| formula | symmetry | functional | volume [Å³ per atom] | measured |
|---|---|---|---|---|
| NiHg | Pm-3m | rev-vdW-DF2 | 15 | NiHg (P4/mmm): volume 13.99 Å³/atom (diffraction) |
| TiGeO4 | F-43m | DFT (r2SCAN) | 23 | - |